At the r2SCAN+rVV10 level, WMo3Te8 in Pmm2 (-1.6% biaxial strain in the (010) plane) shows a directionally averaged hole effective mass (harmonic mean) of 0.653 m0.
At the rev-vdW-DF2 level, monoclinic S₃Se₄TeW₄ in Cm (under uniaxial strain of +1.6% in the [010] direction) shows a directionally averaged hole effective mass (harmonic mean) of 0.882 m0, a strain-induced change in total energy of 2.854 meV/atom and a uniaxial stress σ (positive in tension) of 2.840 GPa.
At the GLLB-SC level, monoclinic GeN₈Si₃Sn₂ in Pm (ε_biax = +1% in the (001) plane) shows a directionally averaged hole effective mass (harmonic mean) of 1.594 m0.
At the rSCAN level, cubic CsPbBr3 in Pm-3m (-1.2% uniaxial strain along [110]) shows a directionally averaged hole effective mass (harmonic mean) of 0.194 m0. In the lab, unstrained CsPbBr3 (Pnma) shows a hole mass of 0.26 m_e (angle-resolved photoelectron spectroscopy).
According to PBE, AlGa3O6 in Cm has a directionally averaged hole effective mass (harmonic mean) of 3.228 m0.
According to PBEsol, monoclinic GeIn₂O₇Si in Cm (under uniaxial strain of +1.6% in the [001] direction, other dimensions fixed) (remark: doubtful) has a directionally averaged hole effective mass (harmonic mean) of 1.754 m0.
According to RPBE, trigonal Ga₃InN₄ in P3m1 (cell parameters taken from InAl₃N₄) has a directionally averaged hole effective mass (harmonic mean) of 0.488 m0.
According to SCAN, PbCaHf2O6 in I-42m has a directionally averaged hole effective mass (harmonic mean) of 1.363 m0.
At the PBEsol level, ZnSnO3 in R32 shows a directionally averaged hole effective mass (harmonic mean) of 1.659 m0.
At the PBE level, orthorhombic CO₄Si in C222₁ shows a directionally averaged hole effective mass (harmonic mean) of 2.014 m0.
At the LDA level, beta-O₈P₂Pb₃ (ε_biax = +3% in the (112̄0) plane) (remark: doubtful) shows a directionally averaged hole effective mass (harmonic mean) of 1.704 m0.
At the rev-vdW-DF2 level, Pb2SnTiO6 in P4mm shows a directionally averaged hole effective mass (harmonic mean) of 0.634 m0.
According to LDA, monoclinic GeSeSnTe in Pm (sheared by +3.6% between the [100] and [010] axes) (remark: doubtful: the gap is so narrow that the bands may be inverted) has a directionally averaged hole effective mass (harmonic mean) of 0.257 m0.
At the WC level, rock-salt strontia shows a directionally averaged hole effective mass (harmonic mean) of 0.803 m0.
According to PBEsol, tetragonal zirconium germanate in I4₁/a (under uniaxial strain of +0.75% in the [001] direction) (remark: doubtful) has a directionally averaged hole effective mass (harmonic mean) of 1.450 m0.
According to PBEsol, monoclinic N₂OTiZr in Cm (under 10 GPa pressure) has a directionally averaged hole effective mass (harmonic mean) of 0.844 m0.